First-principles data

Crystal  Space group  Case  Theory  Remark  Result  experimental value
tetragonal Mg2ZnTe3  I-4m2  -  HSE06@PBE  -  computed direct band gap 2.627 eV  -
Ti4Pt3NiGe4  R3m  -1.5% biaxial strain in the (0001) plane  DFT-r2SCAN  -  lattice parameter a 4.091 angstrom; length of lattice vector c 41.20 angstrom; density ρ 9.390 g cm⁻³; mean NN distance 2.495 angstrom; min. Ni–1NN distance 2.411 angstrom; maximum first-shell bond length around nickel 2.487 angstrom  -
monoclinic Te2P2O9  Cc  +0.5% [100] uniaxial strain  DFT-PBEsol  -  lattice parameter a 5.405 angstrom; lattice constant b 13.63 angstrom; length of lattice vector c 9.613 angstrom; density ρ 4.444 g cm⁻³; mean NN distance 1.640 angstrom; min. O–1NN distance 1.551 angstrom  Te2P2O9 (Cc): a = 5.382, b = 13.699, c = 9.587 Å (single crystal, 298 K, single-crystal X-ray diffraction, on the paper's own axes)
rhombohedral Zn3InAlO6  R3m  -  SevenNet-0 (machine-learned potential)  -  enthalpy of formation -1.85 eV per atom  -
hexagonal MnFeGe  P6_3/mmc  +0.5% biaxial strain parallel to (0001)  DFT (LDA)  -  computed electronic band gap 0.00 eV  -
trigonal ordered MoSe0.5S1.5  P3m1  -  rev-vdW-DF2  -  lattice parameter a 3.200 angstrom; length of lattice vector c 12.49 angstrom; density ρ 5.502 g cm⁻³; mean NN distance 2.432 angstrom; min. Mo–1NN distance 2.408 angstrom; maximum first-shell bond length around molybdenum 2.528 angstrom  -
hexagonal SnO2  P6_3mc  -  PBE+D3(BJ)  -  density ρ 6.285 g cm⁻³; mean NN distance 2.117 angstrom; lattice parameter a 3.232 angstrom; length of lattice vector c 8.804 angstrom; mean distance d_avg of the 3 nearest atoms from the O site 2.118 angstrom  SnO2 (cassiterite, P42/mnm): density 7 g/cm³ (synthetic)
rhombohedral SrFe2HfO6  R32  -  DFT-PBE  not the ground state  density ρ 7.092 g cm⁻³; mean NN distance 2.004 angstrom; lattice parameter a 5.433 angstrom; length of lattice vector c 13.02 angstrom; mean distance d_avg of the 3 nearest atoms from the Sr site 2.403 angstrom  -
TiO2-II  Pbcn  biaxially strained by +1.5% in the (100) plane, cell otherwise fixed  DFT-PBE  doubtful  average electron effective mass 1.99 m_0  unstrained TiO2 (anatase, I41/amd): electron mass 1 m_e (smallest effective mass, slightly oxygen-deficient)
Ge2MoCrS6  -  2D form  DFT-PBEsol  not the ground state  work function 5.14 eV  -
cubic Te  Pm-3m  -  DFT-r2SCAN  doubtful  isotropic shear modulus μ (Hill approximation) 6.46 GPa; E_VRH 18.64 GPa; single-crystal elastic constant C11 80.04 GPa; single-crystal elastic constant C12 42.01 GPa  Te (P3121): Young's modulus 41 GPa; Te (trigonal, P3121): shear modulus 16 GPa
cubic Cu  Fm-3m  -  DFT-PBEsol  -  volume 11.4 Å3/atom  volume 11.49 Å³/atom (180 K, diffraction)
3C-SiC  F-43m  -1% biaxial strain parallel to (111)  DFT-PBEsol  -  lattice parameter a 4.333 angstrom; density ρ 3.273 g cm⁻³; mean NN distance 1.873 angstrom; min. C–1NN distance 1.873 angstrom; maximum first-shell bond length around carbon 1.885 angstrom; lattice strain Δd/d0 of the (111) planes 0.219 %  unstrained SiC (cubic, F-43m): a = 4.348 Å; unstrained SiC (β, F-43m): density 3.2 g/cm³ (powder)
hexagonal AgMgBO3  P6_3/mmc  -  DFT-PBEsol  -  volume 10.5 Å3/atom  -
tetragonal SrAl2TiO6  P4/mmm  -  DFT-HSE06  -  computed electronic band gap 1.28 eV  -
tetragonal Hf2PtNiGe2  P-4m2  +2% biaxial strain parallel to (001)  DFT-PBE  -  lowest zone-centre optic mode frequency (negative when imaginary) 100.2 cm⁻¹  -
tetragonal YGaAl2N4  P-42m  in the unit cell of ScGaAl2N4  PET-OMat-S (machine-learned potential)  without LO-TO splitting  highest Γ-point phonon frequency 718 cm⁻¹  -
tetragonal Ba2TiNbO6  P4/mmm  under an applied pressure of 7.5 GPa  DFT-PBEsol  -  lattice parameter a 3.977 angstrom; length of lattice vector c 7.937 angstrom; density ρ 6.765 g cm⁻³; mean NN distance 2.137 angstrom; min. Ti–1NN distance 1.972 angstrom; maximum first-shell bond length around titanium 1.989 angstrom  -
hexagonal CdAg  P-6m2  in the unit cell of CdZn  DFT (LDA)  -  density of states N(E) averaged over approximately EF ± 0.2 eV 0.276 states/eV per atom; ⟨vF⟩ 12.43 10⁵ m/s  -
HfGeTa2O8  Pmm2  -  r²SCANh  -  computed direct band gap 2.140 eV  -
hexagonal ordered W0.5Mo0.5Se2  P-6m2  -1.2% biaxial strain parallel to (0001)  PBE+D3(BJ)  -  lattice strain Δd/d0 of the (0001) planes 0.498 %  -
trigonal Ge3Si2C  P3m1  -  DFT-PBEsol  -  computed electronic band gap 0.00 eV  -
hexagonal Mg2Ni  -  -2.4% biaxial strain parallel to (10-10)  PET-OMAD-S (machine-learned potential)  -  volume 16.1 Å3/atom  unstrained Mg2Ni (P6222): volume 17.25 Å³/atom (diffraction)
hexagonal NbWSe4  P-6m2  -  PBE+D3(BJ)  -  density ρ 8.076 g cm⁻³; mean NN distance 2.565 angstrom; lattice parameter a 3.361 angstrom; length of lattice vector c 12.46 angstrom; mean distance d_avg of the 6 nearest atoms from the Nb site 2.581 angstrom  -